Simulation summary

| Compound | Space group | System | Theory | Remark | Result | observed |
|---|---|---|---|---|---|---|
| half-Heusler ScPtSb | - | - | GGA-PBE | doubtful | electron effective mass 0.15 m_e | - |
| Sr2ZrGeO6 | Amm2, orthorhombic | - | DFT-LDA | - | hole mass (harmonic mean over directions) 1.443 m_e | - |
| InScO3 | Cm | - | DFT-LDA | - | hole mass (harmonic mean over directions) 2.864 m_e | - |
| Ti | P6/mmm | - | GFN1-xTB (tight binding) | - | energy relative to the hcp structure 153.6 meV/atom | - |
| orthorhombic PdSn | - | under biaxial strain of +0.5% in the (010) plane | RPBE | - | density of states within about 0.2 eV of the Fermi level 0.273 states/eV per atom; energy relative to the unstrained cell 0.312 meV/atom; mean in-plane stress, positive in tension 0.250 GPa | - |
| GeSi3 | P21/m, monoclinic | - | Tersoff (force field) | without LO-TO splitting | highest zone-center phonon 528 cm-1 | Si0.75Ge0.25 (diamond-type random alloy, Fd-3m): highest zone-centre phonon = 502 cm⁻¹ (film, 300 K, Raman scattering) |
| MgRuO3 | R-3 | - | HSE | doubtful: the run may have ended in a false, metastable or unconverged electronic or spin state | magnetic moment 0.00 μB/atom | - |
| PtPd2NiSi4 | Pm, monoclinic | under biaxial strain of -1.5% in the (001) plane | GGA-PBEsol | - | density of states within about 0.2 eV of the Fermi level 0.316 states/eV per atom; energy relative to the unstrained cell 5.293 meV/atom; mean in-plane stress, positive in tension -4.062 GPa | - |
| SnSi5 | P21/m | +2% biaxial strain in the (001) plane | PET-MAD-S 1.6 (machine-learned potential) | - | energy relative to the unstrained cell 8.865 meV/atom; mean in-plane stress, positive in tension 3.130 GPa | - |
| AlB3N4 | Pm | - | rev-vdW-DF2 | - | volume 7.6 Å³/atom | - |
| LuAlO3 | R32 | on the lattice of ScAlO3 | GGA-PBE | without LO-TO splitting | highest zone-center phonon 756 cm-1 | - |
| NbPtSe4 | P2/m | at 8 GPa | optB88-vdW | - | volume 20.4 Å³/atom | - |
| K2TaNbO6 | Pm, monoclinic | under biaxial strain of -0.75% in the (001) plane | GGA-PBEsol | without LO-TO splitting | highest zone-center phonon 831 cm-1 | - |
| K2Na2H4SeS3 | Cm, monoclinic | sheared by +6.75% between the [100] and [010] axes | GGA-PBE | - | theoretical band gap 2.76 eV | - |
| Pd3Al | Pm-3m, cubic | - | r²SCAN | - | volume 14.5 Å³/atom | - |
| lutetium sesquicarbide | I-43d, cubic | same cell size and shape as La2C3 | GGA-PBE | - | density of states within about 0.4 eV of the Fermi level 0.362 states/eV per atom | - |